AgCu4(AsO4)3 (C2/c): theory against experiment

Volume
- calculated, r²SCAN+U: 12.12 Å³/atom
- calculated, r2SCAN: 12.14 Å³/atom
- measured: 12.17 Å³/atom (diffraction)